Q: What does DD-r2SCANH with spin-orbit coupling give for Mg7CaTe16O40 in P222, no. 16?
A: The excess of the least direct gap over the band gap by DD-r2SCANH is 0.00 eV.

Task: estimate the GGA-PBE result for Ga3Mn15Sb2 in I4/mmm, no. 139.
Answer: volume 13 Å³ per atom

Q: What does r²SCAN give for Ba2PdTiO5 in Pmm2?
A: The formation energy is -2.7 eV per atom.

Task: estimate the r2SCAN+rVV10 result for LuCsCl4 in P2/c, no. 13.
Answer: formation energy -2.5 eV per atom

Experiment gives PtNd2BaO5 (P-4b2) a volume of 15.00 Å³/atom (diffraction).
Q: What does GGA-PBE give for PtNd2BaO5 in P4/mbm, no. 127?
A: The volume is 15 Å³ per atom.

Q: What does r²SCAN give for AlMgLa in Pnma, no. 62 (no spin)?
A: The density is 3.94 g/cm³, the cohesive energy is 3.40 eV/atom and the states at Fermi level is 0.424 per eV per atom.

Q: What does r2SCAN+rVV10 give for copper strontium tin selenide in Ama2, no. 40?
A: The magnetic moment is 0.0 μB per atom.

Q: What does a learned potential, harmonic, on a structure that the potential relaxed and DFT didn't give for Gd3RbO4F2 in P21/m, no. 11?
A: The lowest optical phonon at Γ (negative if imaginary) by a learned potential is 48 cm⁻¹, the highest phonon at Γ without the LO shift by a learned potential is 614 cm⁻¹, the lowest phonon among the waves that double the cell (negative if imaginary) by a learned potential is 11 cm⁻¹, the most imaginary phonon (negative, or 0 if there is none) by a learned potential is 0 cm⁻¹, the top of the phonon spectrum by a learned potential is 618 cm⁻¹ and the mean phonon frequency by a learned potential is 254 cm⁻¹.